Computed values

WMoS4 in P-6m2, +4.5% biaxial strain in the (0001) plane, other dimensions held by GFN1-xTB (tight binding) (remark: doubtful: it relaxed to a cell whose proportions differ from the given one's by over 8%) -> calculated energy gap 0.2 eV; vs observed: unstrained WMoS4 (alloy, P63/mmc): band gap 1.4 eV (photoluminescence at ambient conditions)
BaCa2MgSi2O8 in P-3 by HSE06 -> lattice parameter along the a axis 5.432 Å, cell parameter along the c axis 6.804 Å, mass per unit volume 4.068 g cm⁻³, ⟨d$_{NN}$⟩ 1.831 Å; vs observed: a = 5.427, c = 6.795 Å (powder, X-ray and neutron Rietveld)